First-principles data

Sn2Ge3S2Se3 (No. 160); HSE06; theoretical smallest direct gap: 0.509 eV
MgTa2O6 (magnesium tantalate) (No. 44); PBEsol; volume: 12.1 Å³/atom [lab value: MgTa2O6 (P42/mnm): volume 11.38 Å³/atom (diffraction)]